First-principles data

Q: What does r2SCAN give for Ca2FeO3 (P-3m1)?
A: The mean atomic volume is 12.3 Å^3/atom.

Task: estimate the QSGW result for ordered Mg0.5Zn0.5O (No. 115) (P = 3 GPa).
Answer: calculated minimum direct band gap 5.652 eV
In the lab, Mg0.5Zn0.5O (alloy, P63mc) shows a band gap of 4.5 eV (film).

Task: estimate the PET-OMAD-S (machine-learned potential) result for Ba3Se2Te (No. 164).
Answer: incompressibility 35 GPa

Task: estimate the GAM result for SrCa2NSb (P4/mmm).
Answer: E_f -0.56 eV atom⁻¹

Task: estimate the PBEsol result for barium disulfide (No. 71) (under biaxial strain of +3.6% in the (010) plane) (remark: without LO-TO splitting).
Answer: highest phonon wavenumber at q = 0 (without LO–TO splitting) 480 cm⁻¹
As measured, BaS2 (C2/c) has a highest zone-centre phonon of 474 cm⁻¹ (nanostructure, Raman).

Q: What does r2SCAN give for AgAl5 (P-62m)?
A: The N(E) within ~0.2 eV of EF is 0.381 states/eV per atom, the directionally averaged bare plasma frequency is 9.861 eV, the ħω_p,ab is 9.226 eV, the intraband plasma frequency ωp (E ∥ c) is 11.02 eV, the ⟨ρλ⟩ (orientational average) is 6.832 10⁻¹⁶ Ω m² and the in-plane ρ0 × λ (⊥ c) is 7.609 10⁻¹⁶ Ω m².

Q: What does PET-OMAD-S+D3(BJ) (machine-learned potential) give for Ag2In2Se3Te (No. 5)?
A: The minimum optical phonon frequency ω_min at the Γ point (imaginary modes negative) is 17.46 cm⁻¹.

Q: What does r2SCAN give for LaSi2Sr (No. 26)?
A: The room-temperature resistivity is 129.4 μΩ cm.